{"compound": "orthorhombic MgSiN2", "system": "+1% uniaxial strain along [100]", "method": "DFT (PBE)", "longest distance from Mg to its first shell of neighbours [Å]": 2.138, "mean transverse strain [%]": -0.253}
{"compound": "CuScSiO4", "space_group": "I2_12_12_1", "system": "at 3 GPa", "method": "HSE06 hybrid DFT", "calculated band gap [eV]": 3.02}
{"compound": "HgPtF6", "space_group": "R-3m", "system": "on the lattice of PbPtF6", "method": "PBE0@PBE", "calculated band gap [eV]": 2.67}
{"compound": "Fe2Co3Pt", "space_group": "Cmmm", "method": "DFT (PBEsol)", "volume [Å³/atom]": 11.7}
{"compound": "rutile GeO2", "space_group": "P42/mnm", "system": "at 3 GPa", "method": "PBEsol+D3(BJ)", "volume [Å³/atom]": 9.3, "measured": "GeO2 (P42/mnm) at ambient pressure: volume 9.26 Å³/atom (diffraction)"}
{"compound": "CsSbF6", "space_group": "R-3", "method": "DFT (PBEsol)", "calculated band gap [eV]": 5.15}
{"compound": "Si3GeO8", "space_group": "C2", "method": "SCAN", "calculated band gap [eV]": 5.45}
{"compound": "ferroelectric LiTaO3", "system": "started as Cc", "method": "DFT (PBE)", "density [g/cm³]": 7.225, "mean distance to the nearest neighbour [Å]": 1.956, "lattice constant a [Å]": 5.193, "lattice constant c [Å]": 13.93, "shortest distance from Ta to another atom [Å]": 1.929, "measured": "density 7.45 g/cm³ (trigonal, single crystal, 298 K), a = 5.152, c = 13.778 Å (stoichiometric composition)"}
{"compound": "SiGe3C4", "space_group": "P-43m", "system": "+2% uniaxial strain along [001]", "method": "r2SCAN+D3(BJ)", "volume [Å³/atom]": 11.5}
{"compound": "AgZnCrF6", "space_group": "P4_2nm", "method": "PBE+U", "volume [Å³/atom]": 13.7}
{"compound": "Zr2CO", "space_group": "P4/mmm", "method": "MACE-MPA-0 (machine-learned potential)", "energy of formation [eV/atom]": -1.77}
{"compound": "YOCl", "system": "2D form", "method": "DFT (PBEsol)", "mean distance to the nearest neighbour [Å]": 2.473, "height between the outermost atoms [Å]": 5.241, "lattice constant a [Å]": 3.740, "mean distance from the Y site to its 4 nearest neighbours [Å]": 2.197}
{"compound": "MnVNP", "space_group": "Cc", "system": "+0.8% biaxial strain in the (001) plane", "method": "MACE-MPA-0 (machine-learned potential)", "volume [Å³/atom]": 11.5}
{"compound": "BP", "space_group": "P-6m2", "method": "GFN1-xTB (tight binding)", "volume [Å³/atom]": 15.9, "measured": "BP (F-43m): volume 11.77 Å³/atom (diffraction)"}
{"compound": "Ba4Co6MoO16", "space_group": "Fmm2", "method": "PBE+U", "volume [Å³/atom]": 18.4}
{"compound": "YIn2BN4", "space_group": "I4/mmm", "method": "PET-OMAD-S (machine-learned potential)", "remark": "without LO-TO splitting", "top optical phonon [cm-1]": 963}
{"compound": "Li2BiAsCl12", "space_group": "P-1", "method": "DFT (PBE)", "volume [Å³/atom]": 26.1}
{"compound": "EuRu2GaAs", "space_group": "I4mm", "system": "-0.75% biaxial strain in the (001) plane", "method": "DFT (PBE)", "net moment [μB/atom]": 1.37}
{"compound": "BaTaO3", "space_group": "Pm-3m", "system": "on the lattice of BaPaO3", "method": "AM05", "calculated band gap [eV]": 0.00}
{"compound": "MgZr2O5", "space_group": "Cmcm", "method": "DFT (PBE)", "energy of formation [eV/atom]": -3.26}
{"compound": "VCl2", "space_group": "C2/m", "system": "+3% shear strain between [010] and [001]", "method": "DFT-LDA", "net moment [μB/atom]": 0.00}
{"compound": "HfS2", "system": "2D form, on the lattice of HfSe2", "method": "HSE06 hybrid DFT", "calculated band gap [eV]": 2.53}
{"compound": "ZnCdTe2", "space_group": "P3m1", "system": "-0.75% uniaxial strain along [11-20]", "method": "optB88-vdW", "hole mass (harmonic mean over directions) [m_e]": 0.197}
{"compound": "Zr3AlC2 MAX phase", "space_group": "P6_3/mmc", "method": "DFT (PBE)", "energy of formation [eV/atom]": -0.81}
{"compound": "Mn2FePd", "space_group": "P4/mmm", "method": "optB88-vdW", "density of states at the Fermi level [states/eV per atom]": 0.698, "mean Fermi velocity [10⁵ m/s]": 2.710, "spin polarisation near the Fermi level [%]": 60.92, "largest spin moment on one atom [μB]": 3.298}
{"compound": "Ti4Y2O9", "space_group": "R3", "method": "r2SCAN meta-GGA", "remark": "doubtful: it includes the strain energy of another functional's geometry", "energy of formation [eV/atom]": -3.24}
{"compound": "LiInPCl", "space_group": "R3m", "system": "at 4 GPa", "method": "PBE+D3(BJ)", "volume [Å³/atom]": 19.2}
{"compound": "Si", "method": "PET-OMAD-S (machine-learned potential)", "shear modulus (Hill average) [GPa]": 50.73, "Young's modulus (Hill average) [GPa]": 127.6, "energy relative to the Cmcm structure [meV/atom]": -90.40, "Poisson's ratio (Hill average)": 0.258, "Vickers hardness (empirical estimate) [GPa]": 7.661, "longitudinal speed of sound in a polycrystal [km/s]": 8.176, "measured": "shear modulus 66.2 GPa, Young's modulus 162 GPa, Poisson's ratio 0.22 (298 K), microindentation hardness 1150 kgf/mm², longitudinal speed of sound 9101 m/s"}
{"compound": "LaIrSi3", "space_group": "I4mm", "system": "-3% biaxial strain in the (001) plane, other dimensions held", "method": "optB88-vdW", "density of states within about 0.2 eV of the Fermi level [states/eV per atom]": 0.302, "energy relative to the unstrained cell [meV/atom]": 30.58, "mean in-plane stress, positive in tension [GPa]": -9.354}
{"compound": "CuCa2GaSe4", "space_group": "I-42m", "method": "DFT (PBE)", "elastic constant C44 [GPa]": -0.05}
{"compound": "Zr2TaMoC4", "space_group": "C2/m", "system": "-1.5% biaxial strain in the (100) plane", "method": "r2SCAN meta-GGA", "volume [Å³/atom]": 11.5}
{"compound": "A15 Ti3Ir", "space_group": "Pm-3n", "system": "-2.4% uniaxial strain along [111]", "method": "PET-MAD-S 1.6 (machine-learned potential)", "energy relative to the unstrained cell [meV/atom]": 3.722, "uniaxial stress, positive in tension [GPa]": -3.115}